Computed values

spinel Tm2CdS4 | DFT (r2SCAN) | energy of formation -1.97 eV/atom
La2AsH3 (C2/m) | DFT (r2SCAN) | electron mass (along b) 0.26 m_e | electron mass (at 30° from the normal to the ab plane) 0.40 m_e | electron mass (at 10° from [10−1]) 3.0 m_e
PTeCl9 (Ima2) | r²SCAN+rVV10 | volume 27.6 Å³/atom; vs observed: volume = 28.65 Å³/atom (diffraction)
RbNa2AgO2 (Pnnm) | DFT (r2SCAN) | energy of formation -1.10 eV/atom
Sr-åkermanite (Sr2MgSi2O7) | r²SCAN + SOC | r2SCAN gap with the coupling 5.26 eV; vs observed: optical gap = 7.0 eV (roughly, between 10 K and room temperature, from the excitation spectra of Eu²⁺)
Ga3O3(PO4) (R3m) | hybrid DFT (HSE06) | theoretical least direct gap 5.43 eV | theoretical band gap with spin-orbit coupling 5.43 eV
Co5RhO8 (R-3m) | r²SCAN+U | energy of formation -1.26 eV/atom
Ca2Pd2Sb (C2/c) | DFT (r2SCAN) | bulk modulus 70 GPa
LaRh2Si2N (I4/mmm) | DFT (r2SCAN) | elastic constant (C11) 253 GPa | elastic constant (C12) 142 GPa | elastic constant (C13) 118 GPa | elastic constant (C33) 346 GPa | elastic constant (C44) 72.4 GPa | elastic constant (C66) 115 GPa
LaRh4B (P6/mmm) | DFT (r2SCAN) | width of hyperbolic range 0.00 eV | mean interband ε2 from 800 to 2500 nm 41
Ca6AuIn2 (P4_2/mnm) | DFT (r2SCAN) | permittivity at 633 nm (ε1) -11 | permittivity at 633 nm (ε2) 13
BaAu3As3 (Pm-3n) | r²SCAN+rVV10 | plasma frequency 3.09 eV | rms Fermi velocity 5.23 ×10⁵ m/s | resistivity times mean free path 28.9 ×10⁻¹⁶ Ω m²
Hf3CuN (Cmcm) | DFT (r2SCAN) | states at the Fermi level per eV per atom of its element (Hf 5d) 0.79 | states at the Fermi level per eV per atom of its element (Cu 3d) 0.17 | states at the Fermi level per eV per atom of its element (N 2p) 0.046
Y7Ir3 (P6_3mc) | DFT (r2SCAN) | plasma frequency 0.99 eV | rms Fermi velocity 1.41 ×10⁵ m/s | resistivity times mean free path 77.8 ×10⁻¹⁶ Ω m² | lowest plasma frequency 0.97 eV | highest plasma frequency 1.02 eV | resistivity times mean free path along best axis 70.6 ×10⁻¹⁶ Ω m²
La6Co13Bi (I4/mcm) | DFT (r2SCAN) | states at the Fermi level 0.70 per eV per atom
K3TiCl7 (Cm) | r²SCAN+rVV10 | electrons per atom (filled shells, K 3p) 6.0 | band centre from the valence band top (filled shells, K 3p) -11.72 eV | electrons per atom (filled shells, Ti 3d) 2.4 | electrons per atom (filled shells, Cl 3p) 5.5 | band centre from the valence band top (filled shells, Cl 3p) -1.60 eV
HfZr2Ni4Bi2Sb2 (I-42m) | r²SCAN + SOC | valence spin splitting 7 meV | valence spin splitting coefficient α 0.11 eV Å | conduction spin splitting 0.00 meV
RaSrBiFeO6 (F-43m) | r²SCAN+U | mean electron mass 0.25 m_e
Ce2PmSmN4 (P2/m) | DFT (r2SCAN) | net moment without the 4f moments of Pm and Sm 0.00 μB per formula unit
TiFe4Ga3 (Pmmm) | DFT (r2SCAN) | energy of formation -0.12 eV/atom
ZnGa3ON3 (P1) | DFT (r2SCAN) | hole mass (at 26° from b) 0.86 m_e | hole mass (at 26° from the normal to the bc plane) 1.4 m_e | hole mass (along c) 27 m_e
LaPt2GaSi (P4/nmm) | DFT (r2SCAN) | states at the Fermi level per eV per atom of its element (La 5d) 0.71 | states at the Fermi level per eV per atom of its element (La 4f) 0.075 | states at the Fermi level per eV per atom of its element (Pt 5d) 0.33 | states at the Fermi level per eV per atom of its element (Ga 4s) 0.025 | states at the Fermi level per eV per atom of its element (Ga 4p) 0.46 | states at the Fermi level per eV per atom of its element (Si 3p) 0.45
juangodoyite Na2Cu(CO3)2 (P2_1/c) | DFT (r2SCAN) | bulk modulus 52 GPa
W3CrB2 (Fmm2) | DFT (r2SCAN) | density 14.8 g/cm³
Ba2Cu3Ge5 (Ibam) | DFT (r2SCAN) | resistivity times mean free path along worst axis 42.9 ×10⁻¹⁶ Ω m²
C15H17CuN5O (P2_1) | r²SCAN+rVV10 | energy above hull 235 meV/atom | cohesive energy 4.81 eV/atom | density 1.65 g/cm³
FeCr2SeS3 (Cm) | DFT (r2SCAN) | density 4.51 g/cm³
Ba3Sc2Bi4 (C2/m) | r²SCAN+rVV10 | gap slope with pressure -62.3 meV/GPa | theoretical gap slope with log volume 1.67 eV | theoretical least direct gap slope with log volume 1.50 eV | hydrostatic bulk modulus 26.8 GPa
SrLa2SnO (P4/mmm) | r²SCAN+rVV10 | mean Bader basin volume (Sr) 19.3 Å³ | mean Bader basin volume (La) 25.5 Å³ | mean Bader basin volume (Sn) 45.9 Å³ | mean Bader basin volume (O) 13.3 Å³
In2S3 (Cmc21) | hybrid DFT (HSE06) | theoretical band gap 2.22 eV; vs observed: In2S3 (I41/amd): band gap = 2.1 eV
CoSc6Se5 (C2/m) | DFT (r2SCAN) | field gradient Vzz (Co) 8.20 ×10²¹ V/m² | field gradient's asymmetry (Co) 0.34 | quadrupole coupling size (Co) 83.3 MHz | highest NQR line (Co) 17.6 MHz
Pb2NpS4 (Pbam) | r²SCAN+rVV10 | effective density of valence states at 300 K 9.9e+18 per cm³ | distance to the next valence band of its spin 0.23 eV | distance to the valence top of the other spin 0.36 eV